Measurements on Ag2SrSi2 (I4/mmm) at ambient pressure find a = 4.38, c = 10.48 Å. Measurements on Ag2SrSi2 (ThCr2Si2 type, I4/mmm) at ambient pressure find a density of 5.94 g/cm³ (X-ray density, X-ray diffraction). At the PBE level, Ag2SrSi2 [#139] (pressure: 3 GPa) shows a lattice constant a of 4.354 Å, a lattice constant c of 10.42 Å, a density of 6.043 g/cm³, a mean distance to the nearest neighbour of 2.631 Å, a shortest distance from Ag to its first shell of neighbours of 2.614 Å and a longest distance from Ag to its first shell of neighbours of 2.614 Å.
Experiment gives FeCuOS (P4/nmm) a = 3.822, c = 8.645 Å (296 K, diffraction). According to rev-vdW-DF2, FeCuOS [#129] has a lattice constant a of 3.835 Å, a lattice constant c of 7.579 Å, a density of 4.990 g/cm³ and a mean distance to the nearest neighbour of 2.156 Å.
According to PBE, VTaO5 [#6] (pressure: 1.5 GPa) has a lattice constant a of 3.818 Å, a lattice constant b of 3.651 Å, a lattice constant c of 6.426 Å, a density of 5.858 g/cm³, a mean distance to the nearest neighbour of 1.826 Å and a shortest distance from Ta to its first shell of neighbours of 1.907 Å.
At the PBEsol level, a sheet of WTe2 shows a lattice constant a of 3.488 Å, a mean distance to the nearest neighbour of 2.708 Å and a height between the outermost atoms of 3.622 Å.
According to r²SCAN, VNbTa2O10 [#6] (-2.4% (001) biaxial strain) has a lattice constant a of 3.828 Å, a lattice constant b of 3.689 Å, a lattice constant c of 12.97 Å, a density of 6.037 g/cm³, a mean distance to the nearest neighbour of 1.840 Å and a shortest distance from V to its first shell of neighbours of 1.608 Å.
According to PBEsol, ordered Ta0.5Nb0.5P [#7] has a lattice constant a of 4.683 Å, a lattice constant b of 4.683 Å, a lattice constant c of 6.123 Å, a density of 8.989 g/cm³ and a mean distance to the nearest neighbour of 2.514 Å.
At the PBE level, Fe2Mn [#69] (+0.8% (010) biaxial strain) shows a lattice constant a of 2.819 Å, a lattice constant b of 3.953 Å, a lattice constant c of 12.17 Å, a density of 8.164 g/cm³, a mean distance to the nearest neighbour of 2.428 Å and a shortest distance from Fe to its first shell of neighbours of 2.428 Å.
At the PBE level, NiCo2Fe3 [#65] (+3% (001) biaxial strain) shows a lattice constant a of 4.012 Å, a lattice constant b of 12.05 Å, a lattice constant c of 2.865 Å, a density of 8.251 g/cm³, a mean distance to the nearest neighbour of 2.458 Å and a shortest distance from Ni to its first shell of neighbours of 2.465 Å.
At the PBE+U level, Fe4OF7 [#7] shows a lattice constant a of 5.801 Å, a lattice constant b of 4.780 Å, a lattice constant c of 10.86 Å and a β of the conventional cell of 98.10 °.
According to PBE, Cr5Te8 [#164] (+2% (0001) biaxial strain) has a lattice constant a of 8.050 Å, a density of 6.272 g/cm³, a mean distance to the nearest neighbour of 2.753 Å and a shortest distance from Cr to its first shell of neighbours of 2.733 Å.
According to PBE, BiPbNi2 [#38] has a lattice constant a of 4.074 Å, a lattice constant b of 3.666 Å and a lattice constant c of 10.10 Å.
At the PBE level, InAg [#187] shows a lattice constant a of 3.248 Å, a lattice constant c of 4.686 Å, a density of 8.638 g/cm³, a mean distance to the nearest neighbour of 3.001 Å, a shortest distance from Ag to its first shell of neighbours of 3.001 Å and a longest distance from Ag to its first shell of neighbours of 3.248 Å.
Experimentally, unstrained NbP (I41md) has a = 3.331, c = 11.365 Å. Experimentally, unstrained NbP (tetragonal, I41md) has a density of 6.54 g/cm³ (theoretical density). According to PBEsol, niobium phosphide [#109] (-1% (110) biaxial strain) has a lattice constant a of 3.310 Å, a lattice constant c of 11.17 Å, a density of 6.725 g/cm³, a mean distance to the nearest neighbour of 2.497 Å, a shortest distance from Nb to its first shell of neighbours of 2.497 Å and a longest distance from Nb to its first shell of neighbours of 2.528 Å.
According to PBE+D3(BJ), ReMoTe4 [#187] (pressure: 1.5 GPa) has a lattice constant a of 3.477 Å, a lattice constant c of 13.25 Å, a density of 9.491 g/cm³, a mean distance to the nearest neighbour of 2.693 Å, a shortest distance from Re to its first shell of neighbours of 2.681 Å and a longest distance from Re to its first shell of neighbours of 2.681 Å.
According to PBE, ordered Ge1.5Sn1.5N4 [#174] (-1.2% (0001) biaxial strain) has a lattice constant a of 8.410 Å, a lattice constant c of 3.290 Å, a density of 5.654 g/cm³, a mean distance to the nearest neighbour of 1.908 Å, a shortest distance from Ge to its first shell of neighbours of 1.844 Å and a longest distance from Ge to its first shell of neighbours of 1.910 Å.
At the PBEsol level, ZrPb2GeN4 [#8] shows a lattice constant a of 9.649 Å, a lattice constant b of 5.929 Å, a lattice constant c of 5.408 Å, a density of 8.119 g/cm³, a mean distance to the nearest neighbour of 2.005 Å and a β of the conventional cell of 123.0 °.